Computed values

Task: estimate the r²SCAN+rVV10 result for HgCl2·H2O (No. 4).
Answer: volume 17.4 Å^3/atom

Task: estimate the r2SCAN meta-GGA result for trinickel boride (Ni3B) (No. 62).
Answer: volume 9.2 Å^3/atom
In experiments on Ni3B (Pnma), the volume is 9.48 Å³/atom (293 K, diffraction).